Crystal & Symmetry & System & experiment & Theory & Remark & Atomic volume [Å3/atom] \\
\hline
MgHfRhGa & #216 & - & - & DFT (LDA) & - & 16.1 \\
HfZr2Ir6Pt3 & #12 & - & - & hybrid DFT (HSE06) & - & 15.4 \\
MgZrTiO5 & #36 & at 8 GPa & - & DFT (PBEsol) & - & 11.8 \\
CaAuO2 & #12 & - & - & DFT (r2SCAN) & - & 14.1 \\
Ga4P2BiSb & P-4m2 & - & - & hybrid DFT (HSE06) & - & 25.0 \\
Ca5B3O9F & #8 & -0.75% uniaxial strain along [010] & unstrained Ca5B3O9F (Cm): volume 12.59 Å³/atom (diffraction) & MACE-MPA-0 (machine-learned potential) & - & 12.9 \\
Ti5In & #123 & - & - & PET-MAD-S 1.6 (machine-learned potential) & - & 17.9 \\
Ag5Pt & #47 & - & - & DFT (PBEsol) & - & 16.3 \\
orthorhombic tridymite (silicon dioxide) & #20 & -3% uniaxial strain along [001] & unstrained SiO2 (C2221): volume 15.08 Å³/atom (diffraction) & DFT (r2SCAN) & - & 14.4 \\
Y2Ir2Cu & #71 & -1.5% uniaxial strain along [010] & - & DFT (r2SCAN) & - & 19.4 \\
LuScSe2O6F2 & #6 & - & - & DFT (r2SCAN) & - & 15.2 \\
HfInSn & #63 & - & - & DFT (PBEsol) & - & 21.7 \\
NaC2S2 & C2/m & - & - & DFT (PBEsol) & - & 19.9 \\
AuGaSe2O8 & C2/m & - & - & HSE12s & - & 15.7 \\
InBNAs & Amm2 & - & - & r2SCAN+D3(BJ) & - & 19.3 \\
Y4Sb2S3 & #164 & - & - & r2SCAN+D3(BJ) & - & 27.2 \\
AgCu2 & Immm & - & - & MS1 & - & 13.2 \\
AuPd & #59 & - & - & AM05 & - & 15.7 \\
AgSnSb & #216 & +2.25% uniaxial strain along [001] & - & DFT (r2SCAN) & - & 26.5 \\
BaSrCo3O5 & #38 & - & - & DFT (r2SCAN) & doubtful: it relaxed to a cell whose proportions differ from the given one's by over 8% & 14.1 \\
NaCoF6 & #148 & - & - & r2SCAN+rVV10 & - & 12.1 \\
Cd3Hg3Se5Te & P3m1 & - & - & Stillinger-Weber (force field) & - & 28.8 \\
Sc2SnTe & R3m & - & - & DFT (PBEsol) & - & 25.0 \\
VMoP2 & #164 & - & - & LAK & - & 14.1 \\
1T-HfSe2 & P-3m1 & -0.8% uniaxial strain along [11-20] & - & rev-vdW-DF2 & - & 24.7 \\
Ag2ScF5 & #71 & at 3 GPa & - & DFT (PBEsol) & - & 13.6 \\
HSbS2 & #12 & - & - & BEEF-vdW & - & 24.1 \\
ZrMoC2 & R3m & - & - & DFT (PBEsol) & - & 14.1 \\
tetradymite-type Te2Bi2Se & R-3m & - & - & HSE06+D3 & - & 32.6 \\
Sc3Al2N5 & #166 & +3% biaxial strain in the (0001) plane & - & r2SCAN-L & - & 10.6 \\
MnO (manganese monoxide) & #36 & -2% biaxial strain in the (001) plane & unstrained MnO (Fm-3m): volume 10.97 Å³/atom (diffraction) & hybrid DFT (HSE06) & - & 12.9 \\
WHfVO6 & #3 & - & - & hybrid DFT (HSE06) & - & 22.3 \\